Task: estimate the an estimate of Ce³⁺'s light (r2SCAN+U ΔSCF and a learned potential's force constants) result for K2Lu(CO3)(PO4) (space group P21/m).
Answer: estimated Stokes shift of Ce³⁺ 0.14 eV and estimated width of each of Ce³⁺'s two emission bands at 300 K 155 meV

Task: estimate the an estimate of Ce³⁺'s light (r2SCAN+U ΔSCF and a learned potential's force constants) result for K3GdI3Br3 (space group R3).
Answer: estimated Stokes shift of Ce³⁺ 0.10 eV and estimated width of each of Ce³⁺'s two emission bands at 300 K 118 meV

Q: What does an estimate of Ce³⁺'s light (PBEsol ΔSCF and a learned potential's force constants) give for CsGdSiS4 (space group P212121)?
A: The estimated Stokes shift of Ce³⁺ is 0.29 eV and the estimated width of each of Ce³⁺'s two emission bands at 300 K is 213 meV.

Q: What does an estimate of Ce³⁺'s light (r2SCAN+U ΔSCF and a learned potential's force constants) give for YAP (yttrium orthoaluminate)?
A: The estimated Stokes shift of Ce³⁺ is 0.18 eV and the estimated width of each of Ce³⁺'s two emission bands at 300 K is 175 meV.

Q: What does an estimate of Ce³⁺'s light (PBEsol ΔSCF and a learned potential's force constants) give for Ca2ZrO4 (calcium zirconium oxide) (space group Pbca)?
A: The estimated Stokes shift of Ce³⁺ is 0.42 eV and the estimated width of each of Ce³⁺'s two emission bands at 300 K is 267 meV.

Q: What does an estimate of Ce³⁺'s light (r2SCAN+U ΔSCF and a learned potential's force constants) give for LiSrBS3 (space group Pnma)?
A: The estimated Stokes shift of Ce³⁺ is 0.35 eV and the estimated width of each of Ce³⁺'s two emission bands at 300 K is 238 meV.

Task: estimate the an estimate of Ce³⁺'s light (PBEsol ΔSCF and a learned potential's force constants) result for Sr2BN2F (space group Pnma).
Answer: estimated Stokes shift of Ce³⁺ 0.53 eV and estimated width of each of Ce³⁺'s two emission bands at 300 K 295 meV

Task: estimate the an estimate of Ce³⁺'s light (r2SCAN+U ΔSCF and a learned potential's force constants) result for Sr6ZrO8 (strontium zirconium oxide) (space group Fm-3m).
Answer: estimated Stokes shift of Ce³⁺ 0.28 eV and estimated width of each of Ce³⁺'s two emission bands at 300 K 216 meV

Task: estimate the an estimate of Ce³⁺'s light (PBEsol ΔSCF and a learned potential's force constants) result for YSc3O6 (yttrium scandium oxide) (space group Ia-3).
Answer: estimated Stokes shift of Ce³⁺ 0.33 eV and estimated width of each of Ce³⁺'s two emission bands at 300 K 256 meV

Task: estimate the an estimate of Ce³⁺'s light (r2SCAN+U ΔSCF and a learned potential's force constants) result for Y2Si3O3N4 (space group P-421m).
Answer: estimated Stokes shift of Ce³⁺ 0.23 eV and estimated width of each of Ce³⁺'s two emission bands at 300 K 207 meV

Task: estimate the an estimate of Ce³⁺'s light (r2SCAN+U ΔSCF and a learned potential's force constants) result for Gd3YO6 (gadolinium yttrium oxide) (space group R-3).
Answer: estimated Stokes shift of Ce³⁺ 0.30 eV and estimated width of each of Ce³⁺'s two emission bands at 300 K 238 meV

Task: estimate the an estimate of Ce³⁺'s light (r2SCAN+U ΔSCF and a learned potential's force constants) result for calcium ferrite-type CaAl2O4 (space group Pnma).
Answer: estimated Stokes shift of Ce³⁺ 0.37 eV and estimated width of each of Ce³⁺'s two emission bands at 300 K 252 meV

Q: What does an estimate of Ce³⁺'s light (r2SCAN+U ΔSCF and a learned potential's force constants) give for α-strontium aluminate?
A: The estimated Stokes shift of Ce³⁺ is 0.35 eV and the estimated width of each of Ce³⁺'s two emission bands at 300 K is 241 meV.

Q: What does an estimate of Ce³⁺'s light (r2SCAN+U ΔSCF and a learned potential's force constants) give for Sr8Ga16S31 (strontium gallium sulfide) (space group P1)?
A: The estimated Stokes shift of Ce³⁺ is 0.31 eV and the estimated width of each of Ce³⁺'s two emission bands at 300 K is 217 meV.

Q: What does an estimate of Ce³⁺'s light (r2SCAN+U ΔSCF and a learned potential's force constants) give for Y2BeO4 (yttrium beryllium oxide) (space group Pnma)?
A: The estimated Stokes shift of Ce³⁺ is 0.29 eV and the estimated width of each of Ce³⁺'s two emission bands at 300 K is 237 meV.

Q: What does an estimate of Ce³⁺'s light (r2SCAN+U ΔSCF and a learned potential's force constants) give for CaLu2O4 (calcium lutetium oxide) (space group Pnma)?
A: The estimated Stokes shift of Ce³⁺ is 0.38 eV and the estimated width of each of Ce³⁺'s two emission bands at 300 K is 244 meV.